crystal	space group	case	method	remark	result	expt.
LiVO3·H2O	P2_1/m	-	r2SCAN+rVV10	-	compression modulus 59 GPa	-
Ge3Se4 (110) surface	C2/m	-	r2SCAN	-	surface formation energy 0.13 J/m2	-
V3Ta2O12	Pbcn	-	r2SCAN	the magnetic order is undecided	net magnetization 0.06 μB/atom	-
Sc2BeSiO6	P2_1/c	-	r2SCAN	-	net magnetization 0.00 μB/atom	-
Mg7CdWO4(SO4)7	Cm	-	r2SCAN0	-	average volume per atom 11.4 Å^3/atom	-
indium monophosphide (InP)	P4_2/mnm	-	HSE06 with spin-orbit coupling	-	calculated electronic band gap 1.52 eV	InP (cubic (-43m), F-43m): band gap = 1.35 eV
CuThGeN	P4/nmm	-	r2SCAN	-	net magnetization 0.00 μB/atom	-
CaSb2O4	P4_2/mbc	-	r2SCAN	-	net magnetization 0.00 μB/atom	-
Y2Bi12InIrO24	R-3	-	r2SCAN	-	formation energy -1.50 eV atom⁻¹	-
NaCsSiAs2 (001) surface	Fddd	-	r2SCAN	-	IP 2.00 eV	-
Zr8O3N2	C2/m	(001) surface	r2SCAN	-	WF 3.76 eV	-
LaSc2O4	Cmcm	-	r2SCAN	-	ρ 5.43 g cm⁻³; decomposition energy (negative if stable) 73 meV/atom; DOS at the Fermi level 0.20 per eV per atom	-
BiLa3Cs2Te4	Immm	-	r2SCAN+rVV10	-	ρ 5.62 g cm⁻³; decomposition energy (negative if stable) 54 meV/atom; cohesive energy (E_coh) 4.29 eV atom⁻¹	-
Hf2Sc6Mg3Te16	R3m	-	HSE06	-	calculated electronic band gap 0.93 eV	-
NaYBr4	P2/c	-	r2SCAN	-	average volume per atom 32.5 Å^3/atom	-
Rh2W3SiC (111) surface	Fd-3m	slab: large	r2SCAN	-	E_ads(N) from r2SCAN -2.05 eV; E_ads(O) from r2SCAN -1.72 eV; r2SCAN adsorption energy of N relative to that of O -0.33 eV	-
barium metaantimonate (BaSb2O6)	P-31m	H at an interstitial site	derived from HSE06, and from the study of a defect (r2SCAN, against HSE06's band edges, with one trapped carrier's self-interaction removed), and from the study of a defect (r2SCAN, against HSE06's band edges)	-	formation energy of H⁺ with the Fermi level at the H donor level 1.52 eV	-
W2InRbO8	P2/c	-	r2SCAN+rVV10	-	average volume per atom 13.8 Å^3/atom	W2InRbO8 (P-3m1): volume = 18.70 Å³/atom (diffraction)
gadolinium sesquioxide (Gd2O3)	R-3m	-	r2SCAN	-	shear elastic modulus 29 GPa; elastic modulus (E) 81 GPa	Gd2O3 (monoclinic, C2/m): shear modulus = 58 GPa (polycrystal, 293 K, zero porosity, read from graph); Gd2O3 (phase not stated): Young's modulus = 124 GPa (ceramic, containing about 2% Tb, sintered at 1500 C)
Ta3SiC	Cmcm	(131) surface	r2SCAN	-	surface formation energy 2.46 J/m2	-
SnRb2Te5	I4/mcm	-	G0W0@r2SCAN (with r2SCAN's spin-orbit coupling added)	-	calculated smallest direct gap from G0W0 with spin-orbit coupling 1.16 eV; smallest vertical gap minus band gap by single-shot GW including spin-orbit effects 0.02 eV	-
SnMgK2	P6_3/m	-	HSE06	-	calculated electronic band gap 0.00 eV	-
Cs2NaTaTe4	I-42m	-	r2SCAN+rVV10	-	shear elastic modulus 7 GPa; elastic modulus (E) 18 GPa	-
Sn4Li2B9N9Se8	P3m1	-	r2SCAN+rVV10	-	shear elastic modulus 39 GPa; elastic modulus (E) 99 GPa	-